Q: What does r²SCAN give for Bi1 O3 Pr1 (Pnma, #62)?
A: The formation energy per atom is -2.39 eV/atom.

Q: What does PBEsol, for the best-conducting or the mean polarisation give for Ba1 Mg1 Tl3 (I-4m2, #119) (wavelength: 250, thickness: 10) (remark: above a zero of ε1 at 0.82 eV that is too damped to count)?
A: The first plasmon energy E_p (best-conducting or mean polarisation) is 9.51 eV.

Task: estimate the r²SCAN result for As1 O2 (Pnma, #62).
Answer: calculated Kane energy parameter of the lowest vertical band-to-band transition 0.25 eV

Task: estimate the r²SCAN result for Br4 Cs2 Mg1 (Fd-3m, #227).
Answer: frequency of the highest optical mode at q = 0 neglecting LO–TO splitting 281 cm-1, position of the strongest Raman peak 58 cm-1, scattering efficiency S of the strongest band at Raman shifts above 50 cm⁻¹ 66.4 10⁻⁹ per cm and steradian, Raman efficiency summed over all non-longitudinal modes above 50 cm⁻¹ 89.2 10⁻⁹ per cm and steradian and area of the most intense Raman band as a percentage of the total spectral area 74 %

Q: What does r²SCAN give for CaEr4Sn4Te11 (P-1) (remark: 4f moments left out)?
A: The magnetization M is 0.00 μB/atom.

Task: estimate the r2SCAN+rVV10 result for Ba2 Bi1 O6 Sc1 (Fm-3m, #225).
Answer: dn_avg/dP -2.75 10⁻³ per GPa, maximum stress-optic constant C 3.36 per TPa, largest longitudinal-mode acousto-optic figure of merit 1.43 10⁻¹⁵ s³/kg and maximum Brillouin figure of merit n⁷p²/(ρv) 54.0 10⁻⁹ m² s/kg

Task: estimate the r²SCAN result for Er3Sc (Pm-3m) (remark: 4f moments left out).
Answer: magnetization M 0.00 μB/atom

Q: What does r²SCAN give for F3 Ir1 (R-3c, #167)?
A: The formation energy per atom is -1.51 eV/atom.
As measured, it has a formation enthalpy of -1013 kJ/mol for Ir2F6 (0 K).